Calculated properties

Crystal & Symmetry & Case & Functional & Remark & Result & observed \\
\hline
trigonal ordered Sc$_{0.5}$Al$_{0.5}$N & P3m1 & - & PBE & - & calculated largest spacing between adjacent energy levels near the Fermi level 3.161 eV; calculated HOMO-LUMO energy gap ΔE$_{HL}$ 3.161 eV & - \\
triclinic In$_3$Al$_6$CN$_8$ & P1 & dopants far apart & HSE06 & doubtful & calculated largest spacing between adjacent energy levels near the Fermi level 0.972 eV & - \\
rhombohedral indium gallium sulfide (InGaS$_3$) & R32 & - & HSE06 & - & calculated largest spacing between adjacent energy levels near the Fermi level 1.460 eV; calculated HOMO-LUMO energy gap ΔE$_{HL}$ 1.460 eV & InGaS3 (P61): band gap = 2.73 eV (imaging spectroscopic ellipsometry) \\
tetragonal magnesium zinc oxide (Mg$_2$ZnO$_3$) & I4/mmm & +0.75% biaxial strain in the (001) plane & mBJ & - & calculated largest spacing between adjacent energy levels near the Fermi level 4.255 eV; calculated HOMO-LUMO energy gap ΔE$_{HL}$ 4.255 eV & - \\
tetragonal ordered In$_{0.5}$Ga$_{0.25}$Al$_{0.25}$N & I$\bar{4}$ & - & PBE+D3(BJ) & - & calculated largest spacing between adjacent energy levels near the Fermi level 0.910 eV; calculated HOMO-LUMO energy gap ΔE$_{HL}$ 0.910 eV & - \\
Hf$_2$ZrS$_4$Te$_2$ & - & neutral vacant Hf site in a sheet, 36-atom supercell & PBE & - & calculated largest spacing between adjacent energy levels near the Fermi level 0.698 eV; calculated HOMO-LUMO energy gap ΔE$_{HL}$ 0.116 eV & - \\
HfSnSe4 & P-3m1 & Te substituting for Se (next to 3 Hf), 1 in 16 & HSE06 & - & calculated largest spacing between adjacent energy levels near the Fermi level 0.804 eV; calculated HOMO-LUMO energy gap ΔE$_{HL}$ 0.804 eV & - \\